Calculated properties

Calculations on a Vac$_\text{As}$[0] center (next to 3 Al and 1 Ga) in GaAl$_{2}$As$_{3}$ (space group Imm2) (supercell of 30 atoms) with GGA-PBEsol yield an average displacement of first-nearest-neighbor atoms away from the defect site of -0.302 Å and a maximum displacement of a host atom from its unrelaxed position of 0.448 Å.
Calculations on Au4As5P (space group Cm) with r²SCAN yield a heat of formation of -0.05 eV/atom.
With GGA-PBE, we obtain for the (11-20) surface of Cd4HgS5 (space group R3m) (8.4 Å film) a theoretical bandgap of 1.41 eV.
Calculations on In$_{2}$Ga$_{4}$P$_{3}$As$_{3}$ (space group P1) with PET-OMat-S (machine-learned potential) yield a heat of formation of -0.31 eV/atom.
With r²SCAN, we obtain for a Vac$_\text{Zr}$[0] center in ZrWN$_{2}$ (space group P$\bar{6}$m2) (supercell of 32 atoms) a density of states within about 0.4 eV of the Fermi energy of 0.394 states/eV per atom.
With HSE, we obtain for a neutral Se-on-S antisite (site 3 of 3) in a sheet of Pt4SeS7 (36-atom cell) (remark: doubtful) a VBM depth below vacuum of 6.92 eV.
Calculations on a neutral Se vacancy in 1T-HfSe2 (space group P-3m1) (under +0.8% of biaxial strain in the (0001) plane, 27-atom cell, Hf-rich) with PBE+D3(BJ) (remark: doubtful) yield an energy of formation of 1.36 eV.
With GGA-PBEsol, we obtain for the (100) surface of TiSe (space group Pnma) (12.8 Å film) a workfunction of 4.77 eV.
With GGA-PBEsol, we obtain for bcc Fe (space group Im-3m) an elastic stiffness constant C$_{44}$ of 130.3 GPa, a highest spin moment of any atom of 2.117 μB, a Poisson's ratio (Voigt–Reuss–Hill average) of 0.296, a v$_{L}$ (polycrystal) of 6.561 km s⁻¹, a transverse elastic wave velocity in the polycrystal of 3.532 km s⁻¹ and a Θ$_{D}$ (elastic) of 530.5 K. When it is measured, the C44 is 116 GPa (bcc, 250 K), the ordered moment is 2.175 μB (α, for Fe, 300 K, spin moment), the Poisson's ratio is 0.3 (polycrystalline average), the longitudinal speed of sound is 5900 m/s (typical value), the transverse speed of sound is 3.26 km/s (polycrystal) and the Debye temperature is 467 K (bulk Fe, approximate value).
Calculations on Mo substituting for Ta (8-fold site) in hexagonal Ta5Si3 (space group P63/mcm) (1 in 20) with GGA-PBE (remark: doubtful: it includes the strain energy of another functional's geometry) yield a substitution energy E$_{sub}$ of 0.03 eV.
With r²SCAN+rVV10, we obtain for AlIn2Ga2P5 (space group I-4m2) an elastic stiffness constant C$_{33}$ of 124.1 GPa, an elastic stiffness constant C$_{44}$ of 56.48 GPa and a maximum phonon frequency at Γ (simulation cell) of 443.8 1/cm.
Calculations on a Cu$_\text{Cd}$ center in zinc blende cadmium(II) selenide (space group F$\bar{4}$3m) (sublattice concentration 1/16) with RPBE yield a highest spin moment of any atom of 0.247 μB.
Calculations on Cs$_{2}$Y$_{2}$Hg$_{2}$SeS$_{5}$ (space group Amm2) with GGA-PBEsol yield a hole eff. mass (directional harmonic avg.) of 0.558 mₑ and an energy of mixing ΔE$_{mix}$ (reference states: CsYHgSe$_{3}$ and CsYHgS$_{3}$, both in space group Cmcm) of 4.450 meV atom⁻¹.
Calculations on NbSSe (space group P-6m2) with vdW-DF-cx (remark: doubtful) yield a density of states within about 0.4 eV of the Fermi energy of 0.693 states/eV per atom.
Calculations on the (001) surface of C (space group Ia-3) (4.5 Å film, hydrogen-capped) with rSCAN yield an E$_{vac}$ − E$_{CBM}$ of 0.89 eV.
Calculations on a Si$_{2}$CGe(100) slab (space group Pmn2$_{1}$) (6.8 Å thick) with LDA (remark: doubtful: it includes the strain energy of another functional's geometry) yield a specific surface energy of 1.43 J/m2.
With GGA-PBE, we obtain for the (010) face of silver sesquioxide (Ag$_{2}$O$_{3}$) (space group Fdd2) (9.6 Å thick) a VBM depth below vacuum of 6.83 eV.
Calculations on the (100) surface of PtNi6 (space group C2/m) (15.0 Å film) with GGA-PBE yield a workfunction of 4.22 eV.
With GGA-PBEsol, we obtain for a Ru$_{2}$Cu$_{3}$Al$_{5}$(100) slab (space group C2/m) (18.2 Å thick) a workfunction of 4.61 eV.
With HSE06@PBE, we obtain for CdZnSeTe (space group P3m1) a theoretical direct band gap of 1.381 eV.
With LDA, we obtain for a 2D form of orthorhombic palladium disulfide (2-layer) a theoretical direct band gap of 1.206 eV.
Calculations on a zinc blende indium mononitride(110) slab (7.1 Å thick) with GGA-PBE yield a specific surface energy of 1.26 J/m2.
Calculations on the (110) surface of ScAlN2 (space group P4/mmm) (10.7 Å film) with GGA-PBEsol yield a specific surface energy of 1.14 J/m2.
Calculations on a film with its surfaces parallel to the (001) planes of CdIn$_{2}$ (parent-cubic {111} orientation, thickness of about 8 Å, with replacement of the outermost indium by tin) with r²SCAN (remark: doubtful: the k-mesh, or the interpolation on it, may be too coarse) yield a density of states within about 0.2 eV of the Fermi energy of 0.757 states/eV per atom.